First-principles data

When RbCO2 (space group Pbam) is calculated with HSE06, the calculated widest gap near the Fermi level is 4.756 eV and the calculated gap between filled and empty levels is 4.756 eV.
We ran HSE06 on TiTcPtAl (space group F-43m, No. 216) and found that its calculated widest gap near the Fermi level is 0.736 eV and its calculated gap between filled and empty levels is 0.736 eV.
When S-site As in LuSBr (space group Pmmn, No. 59) (1 of 8 replaced) is calculated with HSE06+D3(BJ), the calculated widest gap near the Fermi level is 1.813 eV, the calculated gap between filled and empty levels is 1.145 eV, the net spin moment of the cell is 1 μB and the largest spin moment on one atom is 0.501 μB.
When a neutral F interstitial in Cd2Sn3ZnO6 (space group Cm) (24-atom cell) is calculated with rVV10 (remark: doubtful: it relaxed to a cell whose proportions differ from the given one's by over 8%), the calculated widest gap near the Fermi level is 0.509 eV and the calculated gap between filled and empty levels is 0.000 eV.
When a neutral N-site vacancy (site 4 of 4) in YSc4AlN6 (space group P2/m, No. 10) (24-atom supercell) is calculated with HSE06, the calculated widest gap near the Fermi level is 0.582 eV and the calculated gap between filled and empty levels is 0.000 eV.
We ran PBEsol+SOC on 2H-tungsten(IV) sulfide and found that its calculated widest gap near the Fermi level is 0.936 eV and its calculated gap between filled and empty levels is 0.936 eV. When WS2 (P63/mmc) is measured, the band gap is 1.35 eV (2H).
We ran PBEsol on Cl-site Br (site 4 of 4) in Li3CuCl4 (space group R3m, No. 160) (1 of 16 replaced) and found that its calculated widest gap near the Fermi level is 1.772 eV and its calculated gap between filled and empty levels is 1.772 eV.
When Cl substituting for O (1-fold site) in a sheet of CuSO4 (1 in 16) is calculated with HSE06 (remark: not the ground state), the calculated widest gap near the Fermi level is 2.058 eV, the calculated gap between filled and empty levels is 0.164 eV, the net spin moment of the cell is 3 μB and the largest spin moment on one atom is 0.729 μB.
We ran HSE06 on Au-site Co in CaYAuSeTe2 (space group Cmcm, No. 63) (1 of 6 replaced) and found that its calculated widest gap near the Fermi level is 1.222 eV, its calculated gap between filled and empty levels is 1.222 eV, its net spin moment of the cell is 2 μB and its largest spin moment on one atom is 1.923 μB.
We ran SCAN+rVV10 on a neutral Fr vacancy in Fr2SiCl6 (space group Fm-3m) (36-atom cell) and found that its calculated widest gap near the Fermi level is 3.885 eV and its calculated gap between filled and empty levels is 0.000 eV.
When γ-Si3N4 (space group Fd-3m) is calculated with HSE06, the calculated widest gap near the Fermi level is 4.756 eV and the calculated gap between filled and empty levels is 4.756 eV. When it is measured, the band gap is 4.8 eV (cubic spinel, powder, soft X-ray absorption and emission spectroscopy).
When a neutral S-on-W antisite defect (site 2 of 3) in W3MoS2Te6 (space group Pmm2, No. 25) (48-atom supercell) is calculated with HSE06, the calculated widest gap near the Fermi level is 0.500 eV and the calculated gap between filled and empty levels is 0.500 eV.
When HgZn3Se3Te (space group P3m1, No. 156) is calculated with HSE06, the calculated widest gap near the Fermi level is 0.338 eV and the calculated gap between filled and empty levels is 0.338 eV.
We ran MS-PBEl on Na-site Rb in double perovskite NaMgLaWO6 (space group C2/m, No. 12) (1 of 4 replaced) and found that its calculated widest gap near the Fermi level is 3.347 eV and its calculated gap between filled and empty levels is 3.347 eV.
When Ga-site In in a sheet of GaBNP (1 of 8 replaced) is calculated with HSE06, the calculated widest gap near the Fermi level is 2.256 eV and the calculated gap between filled and empty levels is 2.256 eV.
We ran r2SCAN on InGa2P3 (space group P2, No. 3) and found that its calculated widest gap near the Fermi level is 1.583 eV and its calculated gap between filled and empty levels is 1.583 eV.
We ran HSE06 on Hg-site Ag (site 2 of 2) in CuHgSeBr (space group Pmma, No. 51) (1 of 8 replaced) (remark: doubtful: the run may have ended in a false, metastable or unconverged electronic or spin state) and found that its calculated widest gap near the Fermi level is 1.350 eV and its calculated gap between filled and empty levels is 0.000 eV.
When MgZn5S5Se (space group P3m1) is calculated with MS1, the calculated widest gap near the Fermi level is 2.173 eV and the calculated gap between filled and empty levels is 2.173 eV.
We ran r²SCANh on In substituting for Tb in Ba2TbSbO6 (space group Fm-3m) (1 in 4) (remark: doubtful) and found that its calculated widest gap near the Fermi level is 2.275 eV.
We ran evGW0@r²SCAN on a neutral Kr interstitial in Bi2InSe4I (space group C2/m) (24-atom cell) and found that its calculated widest gap near the Fermi level is 1.542 eV and its calculated gap between filled and empty levels is 1.542 eV.
When SnSi2Ge3 (space group P-4m2) is calculated with CAM-B3LYP, the calculated widest gap near the Fermi level is 3.141 eV and the calculated gap between filled and empty levels is 3.141 eV.
We ran vdW-DF on In-site Ag in wolframite indium orthoniobate (Ag doping level: 12.5%) (remark: doubtful: the cells may differ in a second way, such as a distortion that only some of them made, so their differences needn't come from the stated change) and found that its calculated widest gap near the Fermi level is 2.201 eV and its calculated gap between filled and empty levels is 0.684 eV.
We ran GW (G0W0@r²SCAN) on neutral interstitial S in Mg2Pb5S7 (space group C2/m, No. 12) (42-atom supercell) and found that its calculated widest gap near the Fermi level is 0.673 eV and its calculated gap between filled and empty levels is 0.673 eV.
When Zn-site Cd in chalcopyrite ZnGeSb2 (space group I-42d, No. 122) (1 of 8 replaced) is calculated with HISS, the calculated widest gap near the Fermi level is 0.839 eV and the calculated gap between filled and empty levels is 0.839 eV.
When Cs4HBr3 (space group Cmmm) is calculated with MS2, the calculated widest gap near the Fermi level is 3.710 eV and the calculated gap between filled and empty levels is 3.710 eV.
We ran HSE06 on α-tellurium(IV) oxide (space group P4_12_12, No. 92) and found that its calculated widest gap near the Fermi level is 4.157 eV and its calculated gap between filled and empty levels is 4.157 eV. In the lab, it shows a band gap of 3.69 eV (powder, 295 K, diffuse reflectance).
When In-site Cd (site 3 of 3) in In3AlSb4 (space group R3m, No. 160) (Cd doping level: 8.33%) is calculated with r²SCAN+D3(BJ), the calculated widest gap near the Fermi level is 0.435 eV and the calculated gap between filled and empty levels is 0.000 eV.
When I substituting for Cl in Ac2NOCl (space group P3m1) (1 in 9) is calculated with PBEsol, the calculated widest gap near the Fermi level is 1.617 eV and the calculated gap between filled and empty levels is 1.617 eV.
We ran HSE06 on Cd3Hg2S2Se3 (space group R3m, No. 160) and found that its calculated widest gap near the Fermi level is 0.767 eV and its calculated gap between filled and empty levels is 0.767 eV.
When C-site Ni (2-fold site) in dimagnesium tricarbide (space group Pnnm, No. 58) (1 of 24 replaced) is calculated with DD-RSH-CAM (remark: doubtful), the calculated widest gap near the Fermi level is 1.635 eV.
When Br-site I in rock salt silver monobromide (1 of 16 replaced) is calculated with AM05, the calculated widest gap near the Fermi level is 0.568 eV and the calculated gap between filled and empty levels is 0.568 eV. When undoped AgBr (Fm-3m) is measured, the band gap is 2.5 eV (powder, UV-vis diffuse reflectance).
We ran HSE06 on S substituting for Sb (site 1 of 2) in In5AlP4Sb2 (space group P3m1) (1 in 6) and found that its calculated widest gap near the Fermi level is 0.205 eV, its calculated gap between filled and empty levels is 0.205 eV, its net spin moment of the cell is 1 μB and its largest spin moment on one atom is 0.191 μB.